Computed values

| formula | symmetry | system | method | remark | mean atomic volume [A^3/atom] | expt. |
|---|---|---|---|---|---|---|
| VTe2 | P63mc | at 0.5 GPa | r²SCAN+rVV10 | doubtful | 25.9 | VTe2 (C2/m) at ambient pressure: volume 24.47 Å³/atom (diffraction) |
| orthorhombic TiSe$_{3}$ | Cmcm | - | vdW-DF3-opt1 | - | 21.1 | - |
| rhombohedral Fe$_{12}$Si$_{5}$ | R32 | - | PBEsol | - | 11.2 | - |
| MoSi2 | Pnma | - | LDA | - | 13.7 | MoSi2 (I4/mmm): volume 13.42 Å³/atom (diffraction) |
| trigonal In$_{4}$Ga$_{2}$Te$_{3}$Se$_{3}$ | P3m1 | - | rev-vdW-DF2 | - | 31.1 | - |
| monoclinic CrAsS$_{2}$ | C2/m | - | r²SCAN | - | 19.3 | - |
| rhombohedral In$_{7}$P$_{4}$As$_{3}$ | R3m | R3m-type order, 14% pairs of dissimilar atoms | HSE06 | - | 26.8 | - |
| BaHfSb2O8 | C2/m | -0.75% biaxial strain in the (001) plane | PBEsol | - | 16.7 | - |
| rhombohedral Rb$_{4}$HgP$_{2}$ | R$\bar{3}$m | - | vdW-DF-cx | - | 37.6 | - |
| monoclinic ordered Zr$_{0.5}$Ti$_{1.5}$CoNiGe$_{2}$ | Pm | 4.5 GPa | PBEsol | - | 13.5 | - |
| tetragonal YHf$_{2}$Al$_{4}$ | I4/mmm | - | BEEF-vdW | - | 20.3 | - |
| trigonal V$_{3}$MnGa$_{2}$C$_{2}$ | P$\bar{3}$m1 | P$\bar{3}$m1-type order, 0% pairs of dissimilar atoms | PBEsol | - | 11.5 | - |